DFT results

At the PBEsol level, LiLa2FeO6 in R-3 (-0.75% uniaxial strain along [0001]) (remark: not the ground state) shows a mean electron mass of 1.09 electron masses.
According to r2SCAN, Ta7Hf in P4/mmm has a density of 16.19 g/cm³, a mean distance to the nearest neighbour of 2.869 Å, a lattice constant a of 4.711 Å, a lattice constant c of 6.678 Å and a mean distance from the Hf site to its 8 nearest neighbours of 2.925 Å.
At the HISS+SOC level, AuNi2Te6 in P-31m shows a volume of 23.8 Å³ per atom.
At the PBEsol level, NiCo5Mo2 in Amm2 shows a density of states within about 0.2 eV of the Fermi level of 0.890 states/eV per atom, a spin polarisation near the Fermi level of -15.49 % and a largest spin moment on one atom of 0.234 μB.
At the HSE06 level, PtPdRu6Si4 in Pm (remark: doubtful: it includes the strain energy of another functional's geometry) shows an energy of formation of -0.57 eV per atom.
At the PBEsol level, Ga4In3P6As in R3m (+1% biaxial strain in the (0001) plane) shows a mean electron mass of 0.07 electron masses.
At the r2SCAN level, calcium metavanadate (CaV2O6) in C2/m (-1% uniaxial strain along [010]) shows a lattice constant a of 10.14 Å, a lattice constant b of 3.606 Å, a lattice constant c of 7.183 Å, a density of 3.089 g/cm³, a mean distance to the nearest neighbour of 1.779 Å and a shortest distance from Ca to its first shell of neighbours of 2.332 Å. As measured, CaV2O6 (C2/m) has a = 10.063, b = 3.674, c = 7.04 Å (powder, synchrotron X-ray diffraction, on the paper's own axes).
According to rMS-RPBEl, Al5CoAg4 in P4/mmm (remark: doubtful: it includes the strain energy of another functional's geometry) has an energy of formation of -0.19 eV per atom.
At the PBEsol level, Nb2VMn3 in P63/mmc (spins parallel) (remark: doubtful) shows a net moment of 0.17 μB per atom.
At the r2SCAN level, hexagonal SnMn3 (at 2 GPa) shows a volume of 16.0 Å³ per atom. Measurements on SnMn3 (P63/mmc) at ambient pressure find a volume of 15.77 Å³/atom (diffraction).
According to WC, AlPb2AgLa in I-4m2 (on the lattice of LaAgGa2Al) has a density of states within about 0.2 eV of the Fermi level of 0.431 states/eV per atom.
At the r2SCAN level, Co2ZrY in P4/mmm shows a lowest optical phonon at the zone centre (negative if imaginary) of 102.5 cm⁻¹.
According to r2SCAN+rVV10, GaHgZnV in I4/mmm (remark: doubtful: it includes the strain energy of another functional's geometry) has an energy of formation of 0.06 eV per atom.
At the PBEsol level, TiHf2SiC4 in P3m1 (P3m1 order with 10% unlike pairs) shows a calculated band gap of 0.69 eV.
At the LDA level, Mo2PtSe2Te4 in P-6m2 shows a density of states within about 0.2 eV of the Fermi level of 0.381 states/eV per atom.
According to PBEsol, 2H-copper aluminum oxide in P63/mmc (+0.8% uniaxial strain along [11-20]) has a mean electron mass of 0.67 electron masses.
At the r2SCAN level, PtRu2Zr3 in P4/mmm (+3% biaxial strain in the (001) plane) shows a strain normal to the (001) plane of -4.617 %.
According to PBEsol, ZnPbMg2S4 in Pm (remark: doubtful) has a hole mass (harmonic mean over directions) of 0.568 m_e.
According to r2SCAN+D3(BJ), C9F5N in P-1 has a volume of 12.9 Å³ per atom.
According to PBEsol, Sr3IrO6 in Fm-3m has a net moment of 0.21 μB per atom.
At the r2SCAN level, RuB2-type osmium diboride shows a density of states within about 0.2 eV of the Fermi level of 0.185 states/eV per atom.
At the PBEsol level, cubic cesium lead bromide in Pm-3m (-0.5% uniaxial strain along [110]) shows a hole mass (harmonic mean over directions) of 0.130 m_e, an energy relative to the unstrained cell of 0.048 meV/atom and a uniaxial stress, positive in tension of -0.070 GPa. In the lab, unstrained CsPbBr3 (Pnma) shows a hole mass of 0.26 m_e (angle-resolved photoelectron spectroscopy).
At the PBEsol level, MnU2 in P6/mmm shows a net moment of 0.40 μB per atom.
At the PBEsol level, lithium phosphate (Li3PO4) in Pnma (remark: without LO-TO splitting) shows a top optical phonon of 1123 cm⁻¹. As measured, it has a highest zone-centre phonon of 1153 cm⁻¹ (powder, infrared absorption).